Calculated properties

At the hybrid DFT (HSE06) level, Tl2CeP2S7 in P21/c, monoclinic shows a magnetic moment of 0.1 μB per atom.
In experiments on NiTiO3 (R-3), the saturation moment per atom is 0.446 μB (in a saturating field, 1.5 K, pulsed-field magnetisation). According to optB86b-vdW, ilmenite NiTiO3 (remark: in its own antiferromagnetic order) has a magnetic moment of 0.0 μB per atom.
According to vdW-DF-cx, CaCu5-type LaNi5 has a magnetic moment of 0.2 μB per atom.
Experimentally, FeB (Pnma) has a saturation moment per atom of 0.56 μB (extrapolated to 0 K). According to DFT (PBEsol), β-FeB in Pnma, orthorhombic has a magnetic moment of 0.6 μB per atom.
In the lab, EuZn2P2 (P-3m1) shows a saturation moment per atom of 1.36 μB (trigonal CaAl2Si2-type, single crystal, 2 K, SQUID magnetisation isotherm). At the r²SCAN+D3 level, EuZn2P2 in P-3m1 shows a magnetic moment of 1.4 μB per atom.
According to r²SCAN+D4, CeSn3 in Pm-3m (remark: in its own antiferromagnetic order) has a magnetic moment of 0.0 μB per atom.
According to DFT (PBEsol), CaMn2O4 marokite (remark: in its own antiferromagnetic order) has a magnetic moment of 0.0 μB per atom.
At the r²SCAN+D3 level, double perovskite Ba2EuSbO6 shows a magnetic moment of 0.6 μB per atom.